CsAsH4 (C2, monoclinic)
functional: WC
remark: doubtful: it includes the strain energy of another functional's geometry
formation energy per atom: 0.02 eV atom⁻¹

Cu2BiMnSe4 (I-42m, tetragonal), at the lattice parameters of Cu2InMnSe4
functional: AM05
total magnetic moment per atom: 0.50 Bohr magnetons per atom

Ir7Sn (Fm-3m, cubic)
functional: SevenNet-0 (machine-learned potential)
B0: 306 GPa

full-Heusler MnCo2Al
functional: r2SCAN
B0: 195 GPa

post-perovskite MgGeO3 (Cmcm), at 8 GPa
functional: HSE06
first-shell O bond distance (max.): 2.012 angstrom
relative volume variation: -3.771 %

B20 MnSi
functional: LDA
density of electronic states g(E) within roughly 0.2 eV on either side of the Fermi level: 0.896 states/eV per atom
spin polarization near EF: -14.46 %
maximum spin magnetic moment on a single atom: 0.763 μ_B
experiment: ordered moment 0.4 μB (B20, for Mn, approximate, low-temperature helical phase)

Pb7STe6 (C2/m, monoclinic), (001) plane strained biaxially by +0.5%
functional: GFN1-xTB (tight binding)
energy relative to the unstrained structure: 0.560 meV atom⁻¹
avg. in-plane stress (+ = tension): 0.620 GPa

Cu2TeI6 (R-3, rhombohedral)
functional: r2SCAN+D3(BJ)
B0: 16 GPa

NiTa2O6 (Cmmm, orthorhombic)
functional: r2SCAN
remark: not the ground state
mass density: 8.394 g/cm³
mean nearest-neighbor separation: 1.952 angstrom
unit-cell edge length a: 6.594 angstrom
b-axis length: 6.675 angstrom
c-axis length: 9.287 angstrom
Ni-site bond length averaged over the 6 nearest neighbours: 2.081 angstrom

B2 TiRu (Pm-3m, cubic)
functional: HISS
computed energy gap: 0.00 eV
experiment: band gap 0 eV (B2, a metal, no gap)

LiNbFeSn (F-43m)
functional: optB86b-vdW
electron effective mass: 0.41 m₀

W3Pd2 (I4/mmm, tetragonal), (110) plane strained biaxially by +1%
functional: EAM (force field)
energy relative to the unstrained structure: 0.790 meV atom⁻¹
avg. in-plane stress (+ = tension): 0.665 GPa

LaAg3O4 (Pm-3n, cubic)
functional: TM
density of electronic states g(E) within roughly 0.4 eV on either side of the Fermi level: 0.340 states/eV per atom

CF5NS2 (P-1, triclinic), at p = 3 GPa
functional: PET-OMAD-S+D3(BJ) (machine-learned potential)
atomic volume: 12.4 Å³ per atom
experiment: CF5NS2 (P-1) at ambient pressure: volume 15.72 Å³/atom (diffraction)

BaCu2O2 (I41/amd, tetragonal), uniaxial [001] strain of +3%
functional: HSE06
computed direct gap Eg,dir: 2.999 eV
energy relative to the unstrained structure: 4.052 meV atom⁻¹
applied uniaxial stress (σ > 0 for tension): 2.133 GPa

TiMnInC (P63mc, hexagonal)
functional: PBEsol+SOC
density of electronic states g(E) within roughly 0.2 eV on either side of the Fermi level: 0.816 states/eV per atom
maximum spin magnetic moment on a single atom: 2.454 μ_B
maximum absolute local orbital moment: 0.013 μ_B

ScIrPdB2 (I-4m2, tetragonal), at the lattice parameters of ScIrCoB2
functional: MACE-MPA-0 (machine-learned potential)
B0: 381 GPa

Co5Al (P-62m, hexagonal), at p = 8 GPa
functional: r2SCAN
remark: doubtful
atomic volume: 10.7 Å³ per atom

HfGe2 (I4/mmm, tetragonal)
functional: HSE06
computed energy gap: 0.00 eV
experiment: HfGe2 (Cmcm): band gap 0 eV (a metal, no gap)

Mg2GdLi (I4/mmm, tetragonal)
functional: PET-OMat-S (machine-learned potential)
remark: doubtful
polycrystalline shear modulus in the Voigt-Reuss-Hill approximation: 9.62 GPa
VRH-averaged elastic modulus E: 25.87 GPa
highest Gamma-point phonon wavenumber of the calculated cell: 254.9 cm⁻¹
polycrystalline Poisson's ratio ν (Hill average): 0.345
polycrystalline longitudinal elastic wave velocity vl: 3.393 km/s
isotropic aggregate VS: 1.652 km/s

SnTaMoS6 (P3m1, trigonal)
functional: PBEsol+SOC
density of electronic states g(E) within roughly 0.2 eV on either side of the Fermi level: 0.346 states/eV per atom

CsCl-type CsBr (Pm-3m, cubic), (110) plane strained biaxially by -1.6%
functional: LDA
electron effective mass: 0.49 m₀

Er2SbSe (R-3m, rhombohedral)
functional: PET-OMat-S (machine-learned potential)
B0: 66 GPa

orthorhombic inverse perovskite Sr3SiO, (001) plane strained biaxially by -2.4%
functional: PBEsol
energy relative to the unstrained structure: 9.140 meV atom⁻¹
avg. in-plane stress (+ = tension): -2.493 GPa